Computed values

| compound | space group | case | method | remark | result | measured |
|---|---|---|---|---|---|---|
| CuPt-ordered InGaAs$_{2}$ (11-20) surface | - | 6.3 Å slab | LDA | - | ionization energy 5.0 eV | - |
| Sb2SeTe2 | - | sheet, under +0.75% of biaxial strain in its plane | PBE | doubtful | ionization energy 5.5 eV | - |
| Al5 As1 P4 | R3m | Ge dopant on a P site (site 1 of 4), on 1 of 12 sublattice sites | PBE | - | calculated widest gap near the Fermi level 1.030 eV; calculated gap between filled and empty levels 0.000 eV | - |
| Br1 Cl1 Zr1 (100) surface | P4/nmm | 4.6 Å slab | PBE | - | density of states within about 0.2 eV of the Fermi level 1.061 states/eV per atom | - |
| Cu1 Th2 | I4/mcm | - | r2SCAN | - | volume 25 Å³ per atom | volume 26.00 Å³/atom (diffraction) |
| C1 N1 Ti1 Zr1 | R3m | Hf dopant on a Zr site, on 1 of 7 sublattice sites | WC | - | density of states within about 0.4 eV of the Fermi level 0.299 states/eV per atom | - |
| Au1 In1 Sn1 (10-11) surface | R-3m | 8.0 Å slab | r2SCAN | - | surface energy 0.6 J/m² | - |
| Br1 Cl1 N2 Th2 | P2$_{1}$/m | S dopant on a Br site, on 1 of 4 sublattice sites | PBEsol | - | net spin moment of the cell 0.959 μB; largest spin moment on one atom 0.152 μB | - |
| trigonal strontium digermanide | - | - | r2SCAN | - | calculated gap between filled and empty levels 0.163 eV | - |
| Be (beryllium) | P6$_{3}$/mmc | - | PBEsol | - | lattice constant a 2.259 Å; lattice constant c 3.556 Å; density 1.904 g/cm³; mean distance to the nearest neighbour 2.205 Å; mean distance from Be to its 12 nearest neighbours 2.232 Å | a = 2.27, c = 3.59 Å (hcp, 298 K), density 1.82 g/cm³ |
| Pt3 S2 Se4 | P-3m1 | Cl dopant on a Se site (site 2 of 2), on 1 of 16 sublattice sites | PBE+D3(BJ) | - | lattice constant a 3.701 Å; lattice constant c 14.44 Å; mean distance from the doped site to its 3 nearest neighbours 2.547 Å; change in volume per atom 0.543 % | - |
| ferroelectric orthorhombic hafnium oxide (100) surface | - | 10.5 Å slab | HSE06 | - | electron affinity 2.5 eV | HfO2 (phase not stated): electron affinity 2.5 eV |